Formula & Symmetry & Theory & Result & experiment \\
\hline
NaBeCl3 & P-1 & r2SCAN+rVV10 shifted to the HSE06 gap & real part of the refractive index at 589 nm with the electric field 56° off the b axis 1.62; 589 nm refractive index along an indicatrix axis inclined at 11° to a 1.63; real part of the refractive index at 589 nm with the electric field 52° off the b axis 1.64 & - \\
Nowotny chimney-ladder Tc$_{4}$Si$_{7}$ & - & r2SCAN shifted to the HSE06 gap & RI at 589 nm (polarization ⊥ c) 5.65; refractive index along the c axis at 589 nm 6.14 & - \\
Al$_{2}$CuAsSe$_{2}$ & I$\bar{4}$m2 & r2SCAN shifted to the HSE06 gap & RI at 589 nm (polarization ⊥ c) 2.77; refractive index along the c axis at 589 nm 2.89 & - \\
CrLiGeO$_{4}$ & Imma & r2SCAN+U shifted to the HSE06 gap & refractive index along the a axis at 589 nm 1.92; refractive index along the b axis at 589 nm 1.96; refractive index along the c axis at 589 nm 1.94 & - \\
scheelite-type NH$_{4}$ReO$_{4}$ & - & r2SCAN+rVV10 shifted to the HSE06 gap & RI at 589 nm (polarization ⊥ c) 1.85; refractive index along the c axis at 589 nm 1.88 & refractive index = 1.646 (powder, at 589 nm, in the basal plane, grain immersion in white light), refractive index = 1.679 (powder, at 589 nm, along c, grain immersion in white light) \\
InBa$_{11}$As$_{9}$ & Iba2 & r2SCAN+rVV10 shifted to the HSE06 gap & refractive index along the a axis at 589 nm 4.09; refractive index along the b axis at 589 nm 4.02; refractive index along the c axis at 589 nm 3.65 & - \\
C20H26N4 & P-1 & r2SCAN+rVV10 shifted to the HSE06 gap & 589 nm refractive index along an indicatrix axis inclined at 54° to a 1.65; real part of the refractive index at 589 nm with the electric field 20° off the b axis 1.74; 589 nm refractive index along an indicatrix axis inclined at 41° to a 1.86 & - \\
CsCrC$_{2}$O$_{6}$ & R$\bar{3}$ & r2SCAN+U shifted to the HSE06 gap & RI at 589 nm (polarization ⊥ c) 1.81; refractive index along the c axis at 589 nm 1.60 & - \\
ScKGeTe$_{3}$ & P2$_{1}$/m & r2SCAN+rVV10 shifted to the HSE06 gap & refractive index along the b axis at 589 nm 3.64; refractive index at 589 nm at 32° to the c axis 3.20; 589 nm refractive index along an indicatrix axis inclined at 52° to a 3.75 & - \\
RhRbF$_{6}$ & R$\bar{3}$ & r2SCAN shifted to the HSE06 gap & RI at 589 nm (polarization ⊥ c) 2.66; refractive index along the c axis at 589 nm 2.50 & - \\
BeICl & C2/m & r2SCAN+rVV10 shifted to the HSE06 gap & 589 nm refractive index along an indicatrix axis inclined at 30° to a 1.77; refractive index along the b axis at 589 nm 1.90; refractive index at 589 nm at 55° to the c axis 1.92 & - \\
ZnBaF$_{4}$ & Pnma & r2SCAN shifted to the HSE06 gap & refractive index along the a axis at 589 nm 1.53; refractive index along the b axis at 589 nm 1.54; refractive index along the c axis at 589 nm 1.52 & ZnBaF4 (Cmc21): refractive index = 1.5215 (single crystal, greatest principal value, along c axis (A21am setting)), refractive index = 1.517 (at 530 nm, along c) \\
NpPr$_{2}$O$_{6}$ & Pnnm & r2SCAN shifted to the HSE06 gap & refractive index along the a axis at 589 nm 1.88; refractive index along the b axis at 589 nm 1.98; refractive index along the c axis at 589 nm 1.92 & - \\
PuNpRb$_{2}$Se$_{4}$ & P2/m & r2SCAN+rVV10 shifted to the HSE06 gap & principal refractive index at 589 nm (axis nearly normal to the ab plane) 2.28; refractive index along the b axis at 589 nm 2.74; 589 nm refractive index along an indicatrix axis inclined at 5° to a 3.23 & - \\
Cs3TlCe2S6 & C2/m & r2SCAN+rVV10 shifted to the HSE06 gap & refractive index at 589 nm at 29° to the c axis 2.35; refractive index along the b axis at 589 nm 2.69; 589 nm refractive index along an indicatrix axis inclined at 46° to a 2.85 & - \\
YAsP$_{4}$ & P2$_{1}$/m & r2SCAN shifted to the HSE06 gap & refractive index at 589 nm at 5° to the c axis 3.52; refractive index along the b axis at 589 nm 3.94; RI at 589 nm (almost normal to the bc plane) 4.11 & - \\
MgHgO2 & R-3m & r2SCAN shifted to the HSE06 gap & RI at 589 nm (polarization ⊥ c) 2.15; refractive index along the c axis at 589 nm 2.57 & - \\
C$_{12}$H$_{12}$CdCl$_{2}$N$_{2}$ & C2/c & r2SCAN+rVV10 shifted to the HSE06 gap & refractive index at 589 nm at 22° to the c axis 1.63; refractive index along the b axis at 589 nm 1.89; 589 nm refractive index along an indicatrix axis inclined at 38° to a 2.15 & - \\
Bi$_{2}$CoO$_{7}$S & Pbcm & r2SCAN+U+rVV10 shifted to the HSE06 gap & refractive index along the a axis at 589 nm 2.02; refractive index along the b axis at 589 nm 2.09; refractive index along the c axis at 589 nm 2.11 & - \\
PtS$_{2}$Cl$_{8}$ & P2$_{1}$/c & r2SCAN+rVV10 shifted to the HSE06 gap & 589 nm refractive index along an indicatrix axis inclined at 6° to a 2.27; refractive index along the b axis at 589 nm 2.40; principal refractive index at 589 nm (axis nearly normal to the ab plane) 2.40 & - \\
Ag2MgBr4 & I-42m & r2SCAN+rVV10 shifted to the HSE06 gap & RI at 589 nm (polarization ⊥ c) 1.90; refractive index along the c axis at 589 nm 1.91 & - \\
WHgO$_{4}$ & C2/c & r2SCAN shifted to the HSE06 gap & refractive index along the b axis at 589 nm 2.14; refractive index along the c axis at 589 nm 2.15; refractive index n at 589 nm for polarisation normal to (100) 2.41 & - \\
Rb3BaBi(P2O7)2 & P21 & r2SCAN shifted to the HSE06 gap+SOC & refractive index at 589 nm at 29° to the c axis 1.66; refractive index along the b axis at 589 nm 1.66; 589 nm refractive index along an indicatrix axis inclined at 45° to a 1.68 & - \\
KAtF$_{2}$ & R$\bar{3}$m & r2SCAN shifted to the HSE06 gap & RI at 589 nm (polarization ⊥ c) 1.62; refractive index along the c axis at 589 nm 1.80 & - \\
In$_{3}$AsSe$_{2}$S & Pmn2$_{1}$ & r2SCAN+rVV10 shifted to the HSE06 gap & refractive index along the a axis at 589 nm 2.82; refractive index along the b axis at 589 nm 3.07; refractive index along the c axis at 589 nm 3.09 & - \\
KTi(SO4)2·H2O & P21/m & r2SCAN+U shifted to the HSE06 gap & refractive index at 589 nm at 3° to the c axis 1.63; refractive index along the b axis at 589 nm 1.66; RI at 589 nm (almost normal to the bc plane) 1.67 & - \\
Ag5ScF8 & C2 & r2SCAN shifted to the HSE06 gap & refractive index along the b axis at 589 nm 1.73; refractive index at 589 nm normal to the ab plane 1.74; refractive index along the a axis at 589 nm 1.80 & - \\
ZnLa$_{2}$S$_{4}$ & Pnma & r2SCAN+rVV10 shifted to the HSE06 gap & refractive index along the a axis at 589 nm 2.42; refractive index along the b axis at 589 nm 2.44; refractive index along the c axis at 589 nm 2.39 & - \\
BiInNi$_{2}$Hf$_{2}$ & I$\bar{4}$2d & r2SCAN shifted to the HSE06 gap & RI at 589 nm (polarization ⊥ c) 4.54; refractive index along the c axis at 589 nm 4.72 & - \\
Sc2Se3 & P-3m1 & r2SCAN+rVV10 shifted to the HSE06 gap & RI at 589 nm (polarization ⊥ c) 3.16; refractive index along the c axis at 589 nm 2.79 & - \\
K3VO3S & P21/m & r2SCAN shifted to the HSE06 gap & refractive index along the b axis at 589 nm 1.82; refractive index at 589 nm at 47° to the c axis 1.83; 589 nm refractive index along an indicatrix axis inclined at 33° to a 1.94 & - \\
C$_{19}$H$_{16}$O$_{3}$ & P$\bar{1}$ & r2SCAN+rVV10 shifted to the HSE06 gap & refractive index at 589 nm at 14° to the c axis 1.63; 589 nm refractive index along an indicatrix axis inclined at 40° to a 2.11; 589 nm refractive index along an indicatrix axis inclined at 50° to a 2.46 & - \\